[rVV10] VNi2Te3 [P2_1/m], 2D sheet, layer count 1: work function Φ = 4.7 eV
[PBEsol+SOC] Cu3Au-type PtNi3: average DOS within approximately ±0.2 eV of the Fermi level = 1.673 states/eV per atom, largest local magnetic moment (spin contribution) = 0.635 Bohr magnetons, largest magnitude of the atomic orbital moment μL = 0.096 Bohr magnetons
[HSE] SrCuO2 [Cmcm]: average DOS within approximately ±0.2 eV of the Fermi level = 0.127 states/eV per atom
[r2SCAN+rVV10] PbCdSn2Se4 [Pm]: unit-cell edge length a = 4.240 Å, length of lattice vector b = 4.221 Å, length of lattice vector c = 11.89 Å
[optB88-vdW] AgCuIn4 [P4/mmm]: average DOS within approximately ±0.4 eV of the Fermi level = 0.360 states/eV per atom
[HSE] CoNiCu4 [P3m1], (11-20) slab, 7.5-Å-thick slab (remark: doubtful: it includes the strain energy of another functional's geometry): specific surface energy = 1.5 J/m2
[PBEsol+DMFT] ZrMn2B2 [I4/mmm]: largest long-lived d-shell local moment in the paramagnetic state = 1.174 Bohr magnetons, largest instantaneous d-shell magnetic moment = 2.232 Bohr magnetons, quasiparticle mass enhancement factor m*/mb = 2.625
[MS1] TaNbS4 [I41md] (remark: doubtful: it includes the strain energy of another functional's geometry): heat of formation = -0.8 eV per atom
[PET-OMat-S (machine-learned potential)] Sn3Ge3Si5C [Cm]: K0 = 67 GPa
[r2SCAN+SOC] SrAuP [P-6m2], (11-20) slab, 4.3-Å-thick slab: VBM depth below vacuum = 3.4 eV
[r2SCAN+D3(BJ)] Ta6S11Br [P31m], middle pair: average DOS within approximately ±0.4 eV of the Fermi level = 0.513 states/eV per atom
[GGA-PBEsol] ZrNiAl-type GdPdAl: unit-cell edge length a = 7.039 Å, length of lattice vector c = 4.114 Å, ρ_calc = 8.202 g/cm3, mean distance to the closest neighbouring atom = 2.768 Å, minimum nearest-neighbour distance = 2.641 Å [measured: a = 7.2, c = 4.027 Å (295 K, XRD)]